DFT results

Compound & Space group & Case & Theory & Remark & Result & experiment \\
\hline
intermetallic AlYAu$_{2}$ & Fm$\bar{3}$m & - & RPA@r2SCAN & doubtful: it includes the strain energy of another functional's geometry & E$_{f}$ -0.70 eV/atom & - \\
Cu1 Ga2 P1 S2 & I$\bar{4}$m2 & +4.5% strain along the [001] axis, no transverse cell relaxation & PBEsol & - & electron effective mass 0.09 m₀ & - \\
intermetallic RhCo$_{3}$Ag$_{3}$Au & P$\bar{4}$m2 & - & PBEsol+DMFT & - & max. long-lived d moment (PM state) 1.799 Bohr magnetons; largest instantaneous d-electron local moment 1.933 Bohr magnetons & - \\
TiO2-II & Pbcn & - & AM05 & - & calculated smallest direct gap 2.706 eV & TiO2 (anatase, I41/amd): smallest direct gap = 3.98 eV (experiment quoted from earlier work) \\
barium silver tin selenide BaAg$_{2}$SnSe$_{4}$ & P$\bar{4}$2c & - & BLYP & doubtful: it includes the strain energy of another functional's geometry & configurational energy (I$\bar{4}$2m ordering taken as zero) 134.0 meV per atom & - \\
C$_{28}$H$_{14}$F$_{2}$N$_{4}$ & P$\bar{1}$ & - & rVV10 & - & frequency of the lowest Γ-point optical mode (negative values denote imaginary frequencies) 48.35 1/cm & - \\
elpasolite Cs$_{2}$NaYbF$_{6}$ & - & - & SevenNet-0 (machine-learned potential) & - & frequency of the lowest Γ-point optical mode (negative values denote imaginary frequencies) 18.44 1/cm & - \\
intermetallic TaCoAg & Cmcm & under uniaxial strain of -1.6% in the [010] direction & r²SCAN & - & average DOS within approximately ±0.2 eV of the Fermi level 0.604 states/eV per atom; strain energy E$_{s}$ 2.133 meV per atom; uniaxial stress (+ tensile, − compressive) -2.621 GPa & - \\
cobalt gold indium antimonide CoAuInSb & Pmn2$_{1}$ & - & r²SCAN & - & average volume per atom 19.7 Å3/atom & - \\
intermetallic PtPdAgIn & Pmmm & - & r²SCAN & - & average volume per atom 16.7 Å3/atom & - \\
CO2 & P42/mnm & started as P41212 & HSE06 & doubtful: it includes the strain energy of another functional's geometry & energy difference ΔE with respect to the R$\bar{3}$c phase -1.98 meV per atom & - \\
indium gallium antimonide In$_{2}$GaSb$_{3}$ & C2/m & ordered variant in C2/m & r²SCAN & - & calculated density 6.898 g/cm^3; mean nearest-neighbour distance 2.929 Å; ∠(a, c) of the conventional cell 108.9 deg & - \\
VCuZn2 & P4/mmm & - & PBEsol+SOC & not the ground state & average DOS within approximately ±0.2 eV of the Fermi level 0.797 states/eV per atom; largest on-site spin moment 0.875 Bohr magnetons; maximum on-site orbital magnetic moment (absolute value) 0.010 Bohr magnetons & - \\
ordered Ge$_{0.4}$Si$_{0.6}$ & Imma & under biaxial strain of -2% in the (010) plane & HSE06 & - & calculated smallest direct gap 0.673 eV & - \\
C2 K1 O6 Tl1 & R$\bar{3}$ & - & mBJ & doubtful & electron effective mass 1.25 m₀ & - \\
ordered Sc$_{0.2}$In$_{0.6}$Al$_{0.2}$N & Imm2 & - & HSE06 & - & E$_{f}$ -0.54 eV/atom & - \\
zinc lanthanum bismuth oxide Zn$_{2}$LaBiO$_{6}$ & R$\bar{3}$ & applied [11$\bar{2}$0]–[1$\bar{1}$00] shear of +3.6% & r²SCAN & - & calculated energy band gap 2.11 eV & - \\
Pd4CuAu & C2/m & - & PET-OMAD-S (machine-learned potential) & - & E$_{f}$ -0.06 eV/atom & - \\
ordered SnSe$_{0.75}$Te$_{0.25}$ & Cmmm & under biaxial strain of -1.2% in the (010) plane & PBEsol & - & average volume per atom 26.8 Å3/atom & - \\
ordered Cd$_{0.8}$Zn$_{0.2}$S & I$\bar{4}$m2 & - & PET-MAD-S 1.6 (machine-learned potential) & - & Hill-averaged shear modulus G$_{H}$ 18.28 GPa; VRH-averaged elastic modulus E 49.99 GPa; second-order elastic constant C$_{11}$ 92.05 GPa; second-order elastic constant C$_{12}$ 37.46 GPa; second-order elastic constant C$_{13}$ 56.36 GPa; second-order elastic constant C$_{33}$ 81.19 GPa & - \\
intermetallic FeCu$_{7}$ & I4/mmm & - & PET-OMat-S (machine-learned potential) & - & second-order elastic constant C$_{44}$ 79.52 GPa; Voigt-Reuss-Hill Poisson ratio ν$_{VRH}$ 0.349; polycrystalline longitudinal sound velocity 4.832 km s⁻¹; polycrystalline shear wave velocity 2.329 km s⁻¹; Debye temperature from elastic constants 341.9 K & - \\
intermetallic Co$_{5}$Fe$_{3}$ & Pmmm & - & PBEsol+DMFT & - & max. long-lived d moment (PM state) 2.262 Bohr magnetons; largest instantaneous d-electron local moment 2.588 Bohr magnetons & - \\
intermetallic ScNi$_{6}$Zn & P$\bar{6}$m2 & - & HISS & - & total magnetic moment per atom 0.50 μ_B/atom & - \\
Br3 Cl1 H2 Sc2 & P3m1 & - & PET-MAD-S 1.6+D3(BJ) (machine-learned potential) & - & B$_{0}$ 36 GPa & - \\
hafnium nitride Hf$_{5}$N$_{4}$ & R$\bar{3}$m & - & r²SCAN & - & a-axis length 3.180 Å; cell length c 39.30 Å; calculated density 13.73 g/cm^3; mean nearest-neighbour distance 2.240 Å & - \\
intermetallic MoPd & Pmma & - & optB88-vdW & - & calculated energy band gap 0.00 eV & - \\
intermetallic Pd$_{5}$Ni$_{7}$ & Cmmm & at the lattice parameters of Co$_{5}$Ni$_{7}$ & PBEsol & - & polycrystalline longitudinal sound velocity 7.141 km s⁻¹; polycrystalline shear wave velocity 3.273 km s⁻¹; Debye temperature from elastic constants 503.4 K & - \\
intermetallic Rh$_{5}$TlAl$_{4}$ & P4/mmm & applied [100]–[001] shear of +2.4% & PBEsol & - & average DOS within approximately ±0.2 eV of the Fermi level 0.268 states/eV per atom; strain energy E$_{s}$ 1.463 meV per atom; tangential stress 1.374 GPa & - \\
intermetallic Ba$_{2}$Sr$_{2}$Zn & I4/mmm & - & PET-MAD-S 1.6 (machine-learned potential) & - & B$_{0}$ 15 GPa & - \\
intermetallic NbRhCoCu & F$\bar{4}$3m & - & LDA & - & average DOS within approximately ±0.2 eV of the Fermi level 0.325 states/eV per atom; mean magnitude of the group velocity on the Fermi surface 4.067 10⁵ m/s & - \\
Al3SbAs2 & P-3m1 & P-3m1 order with 17% unlike pairs & r²SCAN & - & average DOS within approximately ±0.4 eV of the Fermi level 0.281 states/eV per atom; total energy with respect to the P$\bar{3}$m1 configuration with 33% unlike-atom pairs 5.496 meV per atom & - \\
intermetallic ZrCuAl & Imma & - & r²SCAN & - & E$_{f}$ -0.46 eV/atom & - \\